Calculated properties

When HfC (#186) is calculated with PBEsol, the a is 3.755 angstrom and the c lattice constant is 9.250 angstrom. When a Bi_{Se} center (site 4 of 4) in NbWMo2Se8 (#187) (substituted fraction x = 1/24) is calculated with r²SCAN+D3(BJ), the a is 3.349 angstrom, the c lattice constant is 26.08 angstrom, the average distance from the dopant site to its 3 nearest neighbors is 2.861 angstrom and the relative change in mean atomic volume is 1.258 %. We ran r2SCAN on a Ga_{Zn} center in MgCdZnTe3 (#156) (substituted fraction x = 1/4) and found that its a is 4.545 angstrom, its c lattice constant is 11.07 angstrom, its average distance from the dopant site to its 4 nearest neighbors is 2.821 angstrom and its relative change in mean atomic volume is 1.591 %. We ran PBEsol on B substituting for N in Ti2Mo2CN (I-4m2) (1 in 5) and found that its a is 4.218 angstrom, its c lattice constant is 8.447 angstrom, its average distance from the dopant site to its 6 nearest neighbors is 2.143 angstrom and its relative change in mean atomic volume is 1.189 %. We ran PBE on a Cu_{Ge} center in MoGeSi (#107) (dopant: Cu, 11.1%) and found that its a is 3.259 angstrom, its c lattice constant is 8.146 angstrom, its average distance from the dopant site to its 10 nearest neighbors is 2.658 angstrom and its relative change in mean atomic volume is -0.395 %. When CdZnAl4O8 (Cm) is calculated with PBEsol, the a is 17.51 angstrom, the b is 3.085 angstrom and the c lattice constant is 5.368 angstrom. When Se substituting for Sb in zinc-blende GaSb (F-43m) (6.25% Se) is calculated with PBE, the a is 6.215 angstrom, the average distance from the dopant site to its 4 nearest neighbors is 2.659 angstrom and the relative change in mean atomic volume is 0.023 %. We ran r²SCAN+D3(BJ) on a Cl_{Te} center (site 3 of 6) in BiSb3Te6 (#1) (substituted fraction x = 1/18) and found that its a is 4.311 angstrom, its b is 7.504 angstrom, its c lattice constant is 10.61 angstrom, its average distance from the dopant site to its 6 nearest neighbors is 3.217 angstrom and its relative change in mean atomic volume is -0.427 %. When a S_{N} center in Mg2SnSiN4 (#82) (dopant: S, 6.25%) is calculated with PBEsol, the a is 4.779 angstrom, the c lattice constant is 8.924 angstrom, the average distance from the dopant site to its nearest neighbor is 2.193 angstrom and the relative change in mean atomic volume is 4.376 %. We ran PBEsol on C substituting for N (next to 1 Ge and 2 Si) in GeSi5N8 (I-4) (1 in 16) and found that its a is 6.526 angstrom, its c lattice constant is 6.571 angstrom, its average distance from the dopant site to its 3 nearest neighbors is 1.835 angstrom and its relative change in mean atomic volume is 1.156 %. When WMoGeSi3 (#99) is calculated with PBEsol, the a is 3.224 angstrom, the c lattice constant is 7.918 angstrom, the density is 8.809 g/cm³, the mean nearest-neighbour distance is 2.595 angstrom and the minimum distance between any two atoms is 2.563 angstrom. We ran PBEsol on Pb substituting for Sn (next to 6 Au) in Au5InSn6 (C2/m) (8.33% Pb) and found that its a is 23.10 angstrom, its b is 4.426 angstrom, its c lattice constant is 5.558 angstrom, its average distance from the dopant site to its 6 nearest neighbors is 2.962 angstrom and its relative change in mean atomic volume is 0.829 %. When a S_{Sb} center (next to 4 In) in In2AlSb3 (#119) (substituted fraction x = 1/15) is calculated with r2SCAN, the a is 4.522 angstrom, the c lattice constant is 19.34 angstrom, the average distance from the dopant site to its 4 nearest neighbors is 2.688 angstrom and the relative change in mean atomic volume is -0.627 %. When a Ge_{Al} center (site 1 of 2) in InAl4Sb5 (#44) (dopant: Ge, 12.5%) is calculated with PBE, the a is 4.484 angstrom, the b is 22.38 angstrom, the c lattice constant is 6.322 angstrom, the average distance from the dopant site to its 4 nearest neighbors is 2.765 angstrom and the relative change in mean atomic volume is 1.126 %. In the lab, SnCu (P63/mmc) shows a = 4.198, c = 5.096 Å (NiAs type, 298 K). We ran PBEsol on NiAs-type SnCu and found that its a is 4.123 angstrom, its c lattice constant is 4.967 angstrom, its density is 8.278 g/cm³, its mean nearest-neighbour distance is 2.584 angstrom and its minimum distance between any two atoms is 2.484 angstrom. We ran r2SCAN on a Mo_{Ta} center in TiTaSi2 (#187) (substituted fraction x = 1/9) (remark: doubtful: the cells may differ in a second way, such as a distortion that only some of them made, so their differences needn't come from the stated change) and found that its a is 2.959 angstrom. When W3Ge2Si4 (#12) is calculated with PBE, the a is 8.636 angstrom, the b is 3.268 angstrom, the c lattice constant is 9.823 angstrom, the density is 10.47 g/cm³, the mean nearest-neighbour distance is 2.625 angstrom and the lattice angle β of the conventional cell is 112.2 deg. When a S_{Br} center in Ga2AsBr (#160) (-0.5% biaxial strain in the (0001) plane (indexed on the ordered cell), 25% S doping) is calculated with rev-vdW-DF2, the a is 4.024 angstrom, the c lattice constant is 22.97 angstrom, the average distance from the dopant site to its 3 nearest neighbors is 2.434 angstrom and the relative change in mean atomic volume is -4.373 %. We ran PBEsol on C substituting for N (next to 3 V) in Ga3V3N8 (P-6) (1 in 16) and found that its a is 8.177 angstrom, its c lattice constant is 3.122 angstrom, its average distance from the dopant site to its 3 nearest neighbors is 1.905 angstrom and its relative change in mean atomic volume is 0.600 %. We ran PBE on TiTaNbC3 (#156) and found that its a is 3.140 angstrom and its c lattice constant is 7.669 angstrom. When a Cd_{In} center (site 1 of 3) in In3Al2AsP4 (#1) (substituted fraction x = 1/9) is calculated with PBE, the a is 4.096 angstrom, the b is 5.822 angstrom, the c lattice constant is 10.87 angstrom, the average distance from the dopant site to its 4 nearest neighbors is 2.572 angstrom and the relative change in mean atomic volume is -0.189 %. When PbFCl (P4/nmm) is measured, a = 4.11, c = 7.246 Å. We ran PBE on matlockite (PbFCl) (P4/nmm) and found that its a is 4.143 angstrom and its c lattice constant is 7.370 angstrom. When BaCaTi2O6 (#38) is calculated with PBEsol, the a is 7.774 angstrom, the b is 5.555 angstrom and the c lattice constant is 5.609 angstrom. We ran PBE on an Al_{Ge} center in Ge3Si3N8 (#174) (substituted fraction x = 1/6) and found that its a is 7.909 angstrom, its c lattice constant is 3.011 angstrom, its average distance from the dopant site to its 4 nearest neighbors is 1.853 angstrom and its relative change in mean atomic volume is 0.280 %.